DFT results

Calculations on InGeAsO6 (#102) with G₀W₀@r²SCAN yield a calculated band gap by G0W0 of 2.93 eV.
Calculations on Ti4WB2HTe (001) (#140) (differently terminated) with DFT-r2SCAN yield a surface energy of 1.31 J/m².
With DD-r²SCANH with spin-orbit coupling, we obtain for Ca2Y2Se5 (#164) an excess of the least direct gap over the band gap by DD-r2SCANH of 0.58 eV.
Calculations on Sr2GeNbO6 (Fm-3m) with DFT-r2SCAN yield a largest atomic moment of 0.43 μB and a magnetisation of 0.00 T.
Calculations on PtGaAl (331) (#216) with DFT-r2SCAN yield a surface energy of 1.31 J/m².
Calculations on La2Zn2O5 (#62) with DFT-HSE06 yield a calculated band gap of 3.40 eV.
With DFT-r2SCAN, we obtain for Be4BCl3F8 (#38) a bulk modulus of 19 GPa.
With DFT-r2SCAN, we obtain for MnAl (manganese aluminum) (#62) a root-mean-square Fermi velocity of 5.27 10⁵ m/s, a plasma frequency along a of 3.87 eV, a plasma frequency along b of 5.72 eV and a plasma frequency along c of 4.31 eV.
With DFT-r2SCAN, we obtain for TiFeSi (#62) a largest atomic moment of 2.21 μB, a magnetisation of 0.58 T, a size of the spin polarisation at Fermi level of 48 % and a lead of parallel spins over the best other order of 24 meV per magnetic atom.
Calculations on ZnInGa2As3Te (#36) with DFT-r2SCAN yield a bulk modulus of 60 GPa.
With DFT-HSE06, we obtain for BaTh2N3F (#62) a calculated least direct gap of 2.82 eV and a calculated band gap with spin-orbit coupling of 2.41 eV.
With DFT-r2SCAN, we obtain for NiZn3 (110) (#8) (spin-restricted) a surface energy of 1.52 J/m².
Experimentally, Cr3Te4 (C2/m) has a saturation moment per atom of 0.857 μB (approximate, printed per Cr atom). With r²SCAN+rVV10, we obtain for Cr3Te4 (#164) (remark: the magnetic order is undecided) a net magnetic moment of 1.43 μB per atom.
When ZnCl2 (P21/c) is measured, the volume is 25.33 Å³/atom (diffraction). Calculations on monoclinic zinc dichloride with r²SCAN+rVV10 yield a volume of 23.9 Å³ per atom.
Calculations on Be24C9N4 (P-3m1) with DFT-r2SCAN yield a net magnetic moment of 0.00 μB per atom.
With DFT-r2SCAN, we obtain for the (10-14) surface of Sc2GeS (R-3m) (slab: large) an adsorption energy of O by r2SCAN of -0.93 eV.
With DFT-r2SCAN, we obtain for Hf2Zr7InC8Sb (#187) a density of 7.76 g/cm³, an energy above competing phases of 23 meV/atom, a cohesive energy of 7.17 eV/atom and a states at Fermi level of 0.27 per eV per atom.
Calculations on Ag2Ga2SeS3 (#5) with DFT-HSE06 yield a calculated band gap of 2.03 eV.
With r²SCAN+rVV10, we obtain for Be2InPN4 (#121) a volume of 9.3 Å³ per atom.
When GaTe (C2/m) is measured, the formation enthalpy is -78 kJ/mol (298 K, calorimetry). Calculations on hexagonal gallium(II) telluride with DFT-r2SCAN yield a formation energy of -0.44 eV per atom.
With DFT-r2SCAN, we obtain for ZrNbGa4 (#12) a formation energy of -0.47 eV per atom.
Measurements on SrO (NaCl type, Fm-3m) find a band gap of 6.0 eV (approximate). Measurements on SrO (cubic, Fm-3m) find a density of 4.99 g/cm³ (single crystal, 300 K). Measurements on SrO (phase not stated) find a smallest direct gap of 5.79 eV (2 K, at X). Calculations on SrO (strontia) (#194) with DFT-HSE06 yield a calculated least direct gap of 4.88 eV, a calculated band gap with spin-orbit coupling of 4.76 eV, a density of 5.02 g/cm³ and an energy above competing phases of 33 meV/atom.
Experiment gives Ga2Te3 (sphalerite type, F-43m) a band gap of 1.1 eV. Calculations on Ga2Te3 (digallium tritelluride) (#9) with DFT-HSE06 yield a calculated least direct gap of 1.51 eV and a calculated band gap with spin-orbit coupling of 1.14 eV.
With PBEsol against the same mixture relaxed again, we obtain for PbB2O4 (lead metaborate) (#60) (compare: mixture) an energy in PBEsol above the mixture of its competing phases of 53 meV per atom.